First-principles data

With HSE06, we obtain for Sb2B3N3Te2Br2 in P321 a calculated minimum direct band gap of 1.15 eV and a calculated band gap including spin-orbit coupling of 0.90 eV.
With r2SCAN+U, we obtain for MnWO4 (manganese tungsten oxide) in I4_1md, #109 a calculated minimum direct band gap of 1.85 eV.
With r2SCAN+U, we obtain for Cr2ThO4 (chromium thorium oxide) in I4_1/a, #88 a V/N of 12.5 A^3/atom.
With r2SCAN, we obtain for the V-Rh compound V5Rh3 in P-4m2, #115 a maximum local magnetic moment of 0.30 μ_B, a magnetic polarization J of 0.06 T, a spin polarization ratio at the Fermi energy (absolute value) of 23 % and an energy by which FM order is favored over the best competing order of 5 meV per magnetic atom.
Calculations on SrAcFe3O7 (strontium actinium iron oxide) in P2_1, #4 with r2SCAN+U yield a V/N of 15.2 A^3/atom.
Calculations on ZnGaPS in Pbcn, #60 with r2SCAN+rVV10 yield a magnetic moment per atom of 0.00 Bohr magnetons per atom.
With r2SCAN, we obtain for Hf2Mn4AuGa2C3 in Cmcm, #63 a bulk modulus of 108 GPa.
Calculations on Heusler ScPd2Al with r2SCAN yield a ΔE_f of -0.97 eV/atom.
Calculations on La3Th9Sb13Te3 in R3, #146 with r2SCAN+rVV10 yield a calculated VBM–CBM gap of 0.28 eV.
Calculations on LiTlGe (lithium thallium germanide) in Pnma, #62 with a learned potential, on a structure that the potential relaxed and DFT didn't yield a volume of the MLFF-optimized structure without DFT optimization of 21.77 A^3/atom, a formation energy from a machine-learning potential on its own relaxed structure without DFT relaxation of 0.011 eV/atom and a MLIP energy above competing phases (MLIP-relaxed structure, no DFT relaxation) of 209 meV atom⁻¹.
Calculations on Cu2FeAlO4 (copper iron aluminum oxide) in R-3m, #166 with r2SCAN+U yield a maximum local magnetic moment of 3.97 μ_B, a magnetic polarization J of 0.00 T and an energy by which FM order is favored over the best competing order of -3 meV per magnetic atom.
Calculations on Mg2Ta2O5 (magnesium tantalum oxide) in P-3m1, #164 with r2SCAN yield a ΔE_f of -2.59 eV/atom.
Calculations on Cr2IrSe5 (chromium iridium selenide) in C2/m, #12 with r2SCAN+rVV10 yield a maximum local magnetic moment of 2.87 μ_B, a magnetic polarization J of 0.40 T, a spin polarization ratio at the Fermi energy (absolute value) of 15 % and an energy by which FM order is favored over the best competing order of 7.5 meV per magnetic atom.
With r2SCAN+rVV10, we obtain for Gd2SnO4 in C2/c (remark: the magnetic order is undecided) a magnetic moment per atom of 0.00 Bohr magnetons per atom.
With HSE06, we obtain for CuFeO2 in Pna21 a V/N of 12.0 A^3/atom. In experiments on CuFeO2 (R-3m), the volume is 11.41 Å³/atom (diffraction).
With r2SCAN+rVV10, we obtain for Bi2CrSbS6 in P2_1/m, #11 a calculated VBM–CBM gap of 1.18 eV.
Calculations on Nb3Mn3Si2B in P-62m, #189 (double counting: fixed, bands: pbesol, kelvin: 600) with PBEsol+DMFT at 600 K with a fixed double counting, paramagnetic yield a gap in the paramagnetic DMFT spectral function of 0.0 eV, a m*/m_band (DMFT) of 1.90, a DMFT Sommerfeld coefficient per mole of formula units of 26.4 mJ/(mol K²), a largest persistent on-site moment along one axis in the paramagnetic DMFT solution of 0.80 μ_B and a maximum DMFT instantaneous local moment √⟨m_z²⟩ of 2.20 μ_B.
With r2SCAN, we obtain for TaFeSi in Pnma a r2SCAN saturation magnetization μ_0M_s of 0.00 T.
Calculations on NdFeTe3 (neodymium iron telluride) in Pnma, #62 with HSE06+D3 yield a V/N of 25.6 A^3/atom.
With r2SCAN, we obtain for the (211) surface plane of V-W compound VW in Pm-3m, #221 a work function Φ of 4.12 eV.
Calculations on CrHfNSe2 in P3, #143 with r2SCAN+rVV10 (remark: the magnetic order is undecided) yield a maximum local magnetic moment of 3.16 μ_B, a magnetic polarization J of 0.40 T, a spin polarization ratio at the Fermi energy (absolute value) of 81 % and an energy by which FM order is favored over the best competing order of 0.0 meV per magnetic atom.
With r2SCAN, we obtain for KMnO2 in I-42d a ΔE_f of -1.88 eV/atom.
Calculations on CsCu6F18 (cesium copper fluoride) in P2/m, #10 with r2SCAN+U yield a shear modulus of elasticity of 45 GPa and an E of 114 GPa.
With r2SCAN, we obtain for Co4NiPt3 in I4/mmm a shear modulus of elasticity of 96 GPa and an E of 253 GPa.